Calculated properties

gamma-silicon nitride (Fd-3m, #227), strained +1.8% in shear between [001] and [110]
functional: HSE
calculated energy gap: 4.58 eV
measured: unstrained Si3N4 (Fd-3m): band gap 5.05 eV

trigonal Mg2 Pd3 Sb1 (P-3m1, #164), +1.2% (0001) biaxial strain
functional: HSEsol
calculated energy gap: 0.00 eV

BaSc2Te4 (Cccm)
functional: r2SCANh+SOC
calculated energy gap: 2.34 eV

tetragonal Ge1 Sb1 Sc1 (P4/nmm, #129)
functional: r2SCAN+rVV10
calculated energy gap: 0.00 eV

orthorhombic Lu1 Pb1 (Cmcm, #63), at the lattice parameters of ScPb
functional: HISS
calculated energy gap: 0.00 eV

cubic Cu4 Pd1 Sc1 (F-43m, #216)
functional: HSE
calculated energy gap: 0.00 eV

trigonal S3 Sn2 Ta1 Te3 (P3m1, #156)
functional: optB88-vdW
calculated energy gap: 0.00 eV

orthorhombic Ge1 Ni1 Pt1 Si1 (Pmn2$_{1}$, #31)
functional: r²SCAN
calculated energy gap: 0.00 eV

tetragonal Cd1 Co2 Pt8 Zn1 (I4/mmm, #139)
functional: WC
calculated energy gap: 0.00 eV

orthorhombic N4 Nb1 Ta2 Ti1 (Pmm2, #25), at the lattice parameters of Ta$_{2}$NbVN$_{4}$
functional: HSE
calculated energy gap: 0.00 eV

antiperovskite Sc3InN (Pm-3m)
functional: optB88-vdW
calculated energy gap: 0.00 eV

orthorhombic B3 C1 V6 (Amm2, #38), at the lattice parameters of Mo$_{6}$B$_{3}$C
functional: MS-B86bl
calculated energy gap: 0.00 eV

monoclinic magnesium orthotitanate (C2/m, #12), at the lattice parameters of Mg$_{2}$HfO$_{4}$
functional: RS-DDH
calculated energy gap: 4.83 eV

monoclinic Ag4 Ba3 Se6 Sr1 (Cm, #8), -1.5% (100) biaxial strain
functional: HSE
calculated energy gap: 1.97 eV

rhombohedral zirconium(IV) nitride (R-3m, #166), (0001) biaxial strain, ε$_{∥}$ = +1.6%, ε$_{⊥}$ = 0
functional: DD-RSH-CAM
calculated energy gap: 2.02 eV
measured: unstrained Zr3N4 (cubic Th3P4 type, I-43d): band gap 1.6 eV (direct; spectroscopy combined with theory, soft X-ray spectroscopy)

triclinic Li1 Na1 Ni2 O4 (P-1, #2)
functional: HSE
calculated energy gap: 1.97 eV

tetragonal Mg1 O2 Sr1 (P4/nmm, #129), at the lattice parameters of BaMgO$_{2}$
functional: vdW-DF3-opt2
calculated energy gap: 2.55 eV

orthorhombic Ag1 Cu2 Sn1 (Amm2, #38)
functional: r²SCAN
calculated energy gap: 0.00 eV

ZrTiZnN (P2/m)
functional: HSE
calculated energy gap: 0.00 eV

monoclinic Ge4 Pb1 Si3 (Pm, #6)
functional: HLE17
calculated energy gap: 0.00 eV

tetragonal Au2 Ba1 Ca1 Mg1 (I-4m2, #119)
functional: r²SCAN
calculated energy gap: 0.00 eV

Al4NSb3 (I-42m), +1.5% uniaxial strain along [110]
functional: HSE
calculated energy gap: 0.50 eV

CdI2-type hafnium diselenide, uniaxial strain ε = -1.6% along [1-100]
functional: r2SCAN+D3(BJ)
calculated energy gap: 0.64 eV
measured: unstrained HfSe2 (P-3m1): band gap 1.1 eV

tetragonal Br1 Cs2 I1 K2 O1 (I4mm, #107)
functional: GW (G0W0@PBEsol)
calculated energy gap: 2.89 eV